Calculated properties

Formula  Symmetry  System  lab value  Method  Result
TaVO5  P4/nmm  -  TaVO5 (Pnma): volume 16.19 Å³/atom (diffraction)  r²SCAN  atomic volume 13.2 Å3/atom
BiMoI4Br2  C2  -  -  r2SCAN+rVV10  atomic volume 49.3 Å3/atom
Ca2NiSi2 (calcium nickel silicide)  #12  -  -  GGA-PBE  formation energy from the elements -0.53 eV atom⁻¹
Fe-Co-Rh compound Fe11Co3Rh2  #221  -  -  r²SCAN  magnetic moment per atom 2.37 μB per atom
CsPbI3  Cmcm  temperature: 200  -  r2SCAN+rVV10  r2SCAN-BTE phonon thermal conductivity at 200 K, maximised over all directions 0.84 W/(m K); average lattice thermal conductivity κL at 200 K without isotope scattering (Boltzmann transport equation, r2SCAN) 0.68 W/(m K); fractional four-phonon contribution to the inverse lifetime of heat-carrying phonons at 200 K from Boltzmann transport theory at the r2SCAN level 11 %; phonon MFP at 50% of cumulative κL at 200 K from the Boltzmann transport equation with r2SCAN 6.5 nm; lattice thermal conductivity κa at 200 K from r2SCAN BTE calculations 0.76 W/(m K); lattice thermal conductivity along the b axis at 200 K (BTE, r2SCAN) 0.43 W/(m K)
Tl2HgTe4 (thallium mercury telluride)  #122  -  -  r2SCAN+rVV10  atomic volume 38.5 Å3/atom
CaMnZnSb2  P-3m1  -  -  r²SCAN  magnetic moment per atom 0.00 μB per atom
NaFe2O3 (sodium iron oxide)  #7  -  -  r2SCAN+U  ρ 4.77 g/cm^3; signed distance to the hull of all other phases (positive above) 16 meV atom⁻¹